Computed values

r2SCAN predicts that monazite NdO<sub>4</sub>P (on the r2SCAN+D4 structure) has an ε<sub>∞</sub> of 3.32.

r²SCAN+D3 gives beta-Ga<sub>2</sub>Se<sub>3</sub> an a-axis length of 6.675 Å, a cell parameter along the b axis of 11.702 Å, a c of 6.656 Å and a beta of 108.74 °. Experiment gives Ga2Se3 (Cc) a = 6.661, b = 11.652, c = 6.649 Å (X-ray powder diffraction, on the paper's own axes).

PBE predicts that YAH (AlO<sub>3</sub>Y) has an a-axis length of 3.479 Å and a c of 11.455 Å. In experiments on it, a = 3.678, c = 10.52 Å (hexagonal).

vdW-DF3-opt2 predicts that zircon-type O<sub>4</sub>PYb has an a-axis length of 6.844 Å and a c of 6.029 Å. Measurements on it find a = 6.808, c = 5.964 Å (xenotime, single crystal, single-crystal X-ray diffraction).

PBE0 gives layered LiVO2 in R-3m a calculated energy gap of 3.16 eV.

CAM-B3LYP predicts that orthorhombic CdCsSe<sub>3</sub>Tb in Cmcm (on the r2SCAN+rVV10 structure) (remark: 4f levels left out) has a calculated energy gap of 5.68 eV. As measured, it has a band gap of 2.67 eV (single crystal, (010) face).

B3LYP predicts that Bi12GeO20 in I23 has a calculated energy gap of 4.15 eV. In the lab, it shows a band gap of 3.25 eV (photoconductivity).

PBEsol gives URu2Si2 in I4/mmm a formation energy from the elements of -0.63 eV atom⁻¹.

MS2 gives orthorhombic Au<sub>2</sub>V in Cmcm a V spin moment of 1.97 μB.

HSEsol gives L12 Au<sub>3</sub>Pd a formation energy from the elements of -0.10 eV atom⁻¹. Experimentally, Au3Pd (alloy, Fm-3m) has a formation enthalpy of -32 kJ/mol (298 K, direct reaction calorimetry).

PBE0 predicts that diamond-cubic Ge has an orientation-averaged shear modulus G of 56.9 GPa, a polycrystalline elastic modulus E of 136 GPa, an effective isotropic Poisson ratio of 0.195, a single-crystal elastic constant C11 of 130 GPa, a single-crystal elastic constant C12 of 46.4 GPa and a single-crystal elastic constant C13 of 46.4 GPa. In experiments on Ge (Fd-3m), the shear modulus is 56.4 GPa (isotropic-solid value), the Young's modulus is 132 GPa, the Poisson's ratio is 0.28, the C11 is 124 GPa (diamond, 298 K, ultrasound) and the C12 is 49.23 GPa.

B3LYP gives B2 PtSc an a-axis length of 3.324 Å. In the lab, PtSc (Pm-3m) shows a = 3.268 Å (CsCl type).